PBEsol+U+V (U and V by linear response) run on calcite-type vanadium borate (R-3c), element: V finished: PBEsol+U+V band gap = 3.46 eV
PBEsol+U+V (U and V by linear response) run on FeO6Sr2Ta (P21/c), element: Fe finished: PBEsol+U+V band gap = 3.22 eV; vs experimental value: FeO6Sr2Ta (alloy, Pnma): band gap 2.08 eV (nanostructure, diffuse reflectance)